Computed values

TaMoIrCo5 (Amm2)
functional: r2SCAN
remark: doubtful: it includes the strain energy of another functional's geometry
formation enthalpy: -0.09 eV atom⁻¹

CoAl2 (P-3m1)
functional: SevenNet-0 (machine-learned potential)
formation enthalpy: -0.28 eV atom⁻¹

Ta2O5 (I4/mmm)
functional: r2SCAN
remark: doubtful: it includes the strain energy of another functional's geometry
formation enthalpy: -2.94 eV atom⁻¹
measured: Ta2O5 (phase not stated): formation enthalpy = -489 kcal/mol (298 K)

SrAl2TiO6 (R32)
functional: MACE-MPA-0+D3(BJ) (machine-learned potential)
formation enthalpy: -3.03 eV atom⁻¹

TlInN2 (Cm)
functional: PET-OMAD-S (machine-learned potential)
formation enthalpy: 0.40 eV atom⁻¹

HfZrSi2O8 (Pm)
functional: PBE
formation enthalpy: -2.97 eV atom⁻¹

3R-MoTe2 (R3m)
functional: LAK
remark: doubtful: it includes the strain energy of another functional's geometry
formation enthalpy: -0.21 eV atom⁻¹
measured: MoTe2 (P21/m): formation enthalpy = -84 kJ/mol (powder, 298.15 K, quoted from O'Hare and Hope)

NiCo2Si2 (P3m1)
functional: LAK
remark: doubtful: it includes the strain energy of another functional's geometry
formation enthalpy: -0.02 eV atom⁻¹

Fe3CoPtNi (P4mm)
functional: MACE-MPA-0 (machine-learned potential)
formation enthalpy: -0.06 eV atom⁻¹

W3MoSi8 (Immm)
functional: PET-OMat-S (machine-learned potential)
formation enthalpy: -0.37 eV atom⁻¹

CaHfCo5Ni5 (Cmm2)
functional: PET-OMat-S (machine-learned potential)
formation enthalpy: -0.06 eV atom⁻¹

V6FePd (Pm-3)
functional: PBE
formation enthalpy: -0.16 eV atom⁻¹